DFT results

magnesium indium telluride (MgIn2Te4) (space group P-42m, #111)
functional: PBEsol+D3(BJ)
electron band mass: 0.12 m₀

MgHg3SeTe3 (space group Amm2)
functional: DFT-PBEsol
Debye temperature ΘD from the average sound velocity: 143.1 K

lithium cadmium indium selenide (LiCdInSe3) (space group Cm, #8), +2.4% isotropic strain within the (001) plane
functional: DFT-HSE06
computed lowest direct band-gap energy E_dir: 1.945 eV

Co-Rh-Pt compound Co8RhPt (space group P4/m, #83)
functional: DFT-PBEsol
bulk modulus B: 242 GPa

Sr2Ge3Al5 (space group P-4m2, #115)
functional: optB88-vdW
remark: doubtful: it includes the strain energy of another functional's geometry
formation energy: -0.29 eV per atom

BiAlO2S (space group P4mm, #99)
functional: DFT (LDA)
elastic constant C13: 71.61 GPa
elastic constant C33: 140.8 GPa
elastic constant C44: 38.58 GPa
νH: 0.296
polycrystalline longitudinal sound velocity: 5.410 km/s
transverse sound velocity vt of the polycrystalline aggregate: 2.914 km/s

barium calcium fluoride (BaCaF4) (space group I4_1/amd, #141)
functional: DFT-PBEsol
electron band mass: 0.51 m₀

K4SeTe (space group R-3m, #166), fixed Rb4SeTe cell
functional: DFT-HSE06
computed lowest direct band-gap energy E_dir: 2.464 eV

lead mercury selenide (Pb3Hg2Se5) (space group R3m, #160)
functional: DFT-HSE06
computed band gap: 1.01 eV

3R-GaSe, uniaxial strain ∥ [1-100]: +2.4%
functional: HSE06+D3
remark: doubtful: two programs disagree under rev-vdW-DF2
computed band gap: 1.65 eV
experimental value: unstrained GaSe (R3m): band gap = 2.0 eV

ZnAl4P4S (space group R3m, #160)
functional: r2SCAN+SOC
mh* (harmonic average over directions): 0.466 m₀

1T-VSe2, +4.5% [1-100]/[11-20] shear strain
functional: r2SCAN+D3(BJ)+SOC
magnetic moment per atom: 0.37 μB per atom